formula, space group, experiment, method, calculated Eg [eV]
hexagonal Rb2B3C13, "P6/mmm, No. 191", -, DFT (r2SCAN), 0.00
NaLiMg2Zn2Al2Te8, P-4, -, hybrid DFT (HSE06), 2.71
tetragonal CuMg2GaTe4, "I-42m, No. 121", -, hybrid DFT (HSE06), 1.90
orthorhombic Co2Pt3Ge3, "Pbam, No. 55", -, DFT (r2SCAN), 0.00
LaCu12Zn5AlGe5Se24, C2, -, hybrid DFT (HSE06), 0.73
Ga3Al2O6(AsO4), Pmn21, -, G0W0 with spin-orbit coupling, 6.28
tetragonal Ba2HgTe2, "P4/nmm, No. 129", -, G0W0 with spin-orbit coupling, 1.78
tetragonal In2SiTe, "I-42d, No. 122", -, HSE06+D3, 1.27
monoclinic lanthanum oxysulfate, "C2/c, No. 15", band gap 5.3 eV (monoclinic), DD-r²SCANH with spin-orbit coupling, 8.15
orthorhombic Mg3CdS4, "Cmmm, No. 65", -, hybrid DFT (HSE06), 2.67
monoclinic Li4GaAl3O8, "C2, No. 5", -, an optimally tuned hybrid with spin-orbit coupling, 7.89
Cs2NaGdHF5, P3m1, -, hybrid DFT (HSE06), 5.24
monoclinic PtGaSe, "P21/c, No. 14", -, hybrid DFT (HSE06), 0.58
rhombohedral Ni2GeSi3, "R3m, No. 160", -, DFT (r2SCAN), 0.00
monoclinic WMoS4, "Pm, No. 6", "WMoS4 (alloy, P63/mmc): band gap 1.4 eV (photoluminescence at ambient conditions)", hybrid DFT (HSE06), 1.43
K2BiNbO6, Fm-3m, -, hybrid DFT (HSE06), 1.95